crystal & space group & theory & result & expt. \\
\hline
FrGa(SO4)2 & P-3 & r2SCAN shifted to the HSE06 gap & refractive index at 589 nm (E ⊥ c) 1.61; refractive index n$_c$ at 589 nm 1.62 & - \\
LT-zirconium molybdate & - & r2SCAN shifted to the HSE06 gap & n$_a$(589 nm) 1.96; refractive index for 589 nm light polarised parallel to the b-axis 1.98; refractive index n$_c$ at 589 nm 1.98 & - \\
Al1 S4 Ta1 & P2/m & r2SCAN+rVV10 shifted to the HSE06 gap & index of refraction at 589 nm for light polarized 29° from the c-axis 2.95; refractive index for 589 nm light polarised parallel to the b-axis 3.30; refractive index at 589 nm for light polarized at 10° to a 4.23 & - \\
BaPb2MnBr8 & P2/m & r2SCAN+U+rVV10 shifted to the HSE06 gap & index of refraction at 589 nm for light polarized 35° from the c-axis 2.08; refractive index at 589 nm for light polarized at 35° to a 2.12; refractive index for 589 nm light polarised parallel to the b-axis 2.13 & - \\
Ca1 I3 Rb1 & Cmcm & r2SCAN+rVV10 shifted to the HSE06 gap & n$_a$(589 nm) 1.92; refractive index for 589 nm light polarised parallel to the b-axis 1.91; refractive index n$_c$ at 589 nm 1.92 & - \\
Cu2 Hf1 Te3 & C2/m & r2SCAN shifted to the HSE06 gap & refractive index for 589 nm light polarised parallel to the b-axis 3.67; refractive index at 589 nm for light polarized at 47° to a 3.77; index of refraction at 589 nm for light polarized 38° from the c-axis 4.49 & - \\
Cs1 N2 P1 & C2/c & r2SCAN shifted to the HSE06 gap & refractive index for 589 nm light polarised parallel to the b-axis 1.78; refractive index n at 589 nm for polarisation normal to (100) 1.79; refractive index n$_c$ at 589 nm 1.89 & - \\
O8 Pb3 Ra2 & C2/m & r2SCAN shifted to the HSE06 gap & n$_a$(589 nm) 2.11; refractive index for 589 nm light polarised parallel to the b-axis 2.17; refractive index at 589 nm normal to the ab plane 2.17 & - \\
Ag1 F6 Ru1 & P$\bar{3}$1c & r2SCAN shifted to the HSE06 gap & refractive index at 589 nm (E ⊥ c) 3.79; refractive index n$_c$ at 589 nm 4.19 & - \\
double perovskite Ca$_2$LuTaO$_6$ & - & r2SCAN shifted to the HSE06 gap & index of refraction at 589 nm for light polarized 50° from the c-axis 1.99; refractive index for 589 nm light polarised parallel to the b-axis 2.01; refractive index at 589 nm for light polarized at 15° to a 2.01 & - \\
Cr1 O8 P2 & C2/c & r2SCAN shifted to the HSE06 gap & refractive index for 589 nm light polarised parallel to the b-axis 3.36; index of refraction at 589 nm for light polarized 38° from the c-axis 2.05; refractive index at 589 nm for light polarized at 21° to a 2.46 & - \\
Br2 Cl2 Hg1 Tl2 & C2/m & r2SCAN+rVV10 shifted to the HSE06 gap & refractive index at 589 nm for light polarized nearly perpendicular to the ab plane 2.23; refractive index at 589 nm for light polarized at 5° to a 2.34; refractive index for 589 nm light polarised parallel to the b-axis 2.37 & - \\
Br2 Cl1 Cr1 & C2/m & r2SCAN+U+rVV10 shifted to the HSE06 gap & index of refraction at 589 nm for light polarized 37° from the c-axis 2.13; refractive index for 589 nm light polarised parallel to the b-axis 2.23; refractive index at 589 nm for light polarized at 19° to a 2.32 & - \\
ordered Sn$_{0.25}$Ge$_{0.5}$Si$_{0.25}$ & I$\bar{4}$2d & r2SCAN shifted to the HSE06 gap & refractive index at 589 nm (E ⊥ c) 5.65; refractive index n$_c$ at 589 nm 5.84 & - \\
F1 H2 O2 Rb1 & P$\bar{4}$2$_1$m & r2SCAN shifted to the HSE06 gap & refractive index at 589 nm (E ⊥ c) 1.42; refractive index n$_c$ at 589 nm 1.49 & - \\
C15H11IO4 & P-1 & r2SCAN+rVV10 shifted to the HSE06 gap & refractive index at 589 nm for light polarized at 30° to a 1.76; n (λ = 589 nm, E at 35° to b) 1.95; index of refraction at 589 nm for light polarized 48° from the c-axis 2.04 & - \\
MoTe2 & P-6m2 & r2SCAN+rVV10 shifted to the HSE06 gap & refractive index at 589 nm (E ⊥ c) 5.55; refractive index n$_c$ at 589 nm 3.52 & MoTe2 (2H, P63/mmc): refractive index = 4.84 (at 1550 nm, in the basal plane, spectroscopic ellipsometry), refractive index = 3.3 (at 1550 nm, along c, spectroscopic ellipsometry) \\
Br1 Cl4 Pb2 Tl1 & C2/m & r2SCAN+rVV10 shifted to the HSE06 gap & index of refraction at 589 nm for light polarized 15° from the c-axis 2.22; refractive index for 589 nm light polarised parallel to the b-axis 2.32; refractive index at 589 nm for light polarized at 35° to a 2.33 & - \\
Bi2 Ca1 O4 & Cm & r2SCAN shifted to the HSE06 gap & refractive index for 589 nm light polarised parallel to the b-axis 2.38; index of refraction at 589 nm for light polarized 43° from the c-axis 2.40; refractive index at 589 nm for light polarized at 46° to a 2.45 & - \\
Br1 Ir1 Se1 & P3m1 & r2SCAN shifted to the HSE06 gap + spin-orbit coupling & refractive index at 589 nm (E ⊥ c) 3.86; refractive index n$_c$ at 589 nm 3.25 & - \\
F6 Ti1 Tl2 & P$\bar{3}$m1 & r2SCAN shifted to the HSE06 gap & refractive index at 589 nm (E ⊥ c) 1.84; refractive index n$_c$ at 589 nm 1.81 & - \\
Ag1 Cu1 Ga1 In1 Te4 & I$\bar{4}$ & r2SCAN+rVV10 shifted to the HSE06 gap & refractive index at 589 nm (E ⊥ c) 3.89; refractive index n$_c$ at 589 nm 3.87 & - \\
C$_{18}$H$_{17}$ClN$_2$O$_2$ & P$\bar{1}$ & r2SCAN+rVV10 shifted to the HSE06 gap & refractive index at 589 nm for light polarized at 25° to a 1.58; index of refraction at 589 nm for light polarized 18° from the c-axis 1.91; n (λ = 589 nm, E at 37° to b) 2.82 & - \\
Ag1 Cl8 Cs1 Ga2 & P$\bar{3}$ & r2SCAN+rVV10 shifted to the HSE06 gap & refractive index at 589 nm (E ⊥ c) 1.77; refractive index n$_c$ at 589 nm 1.76 & - \\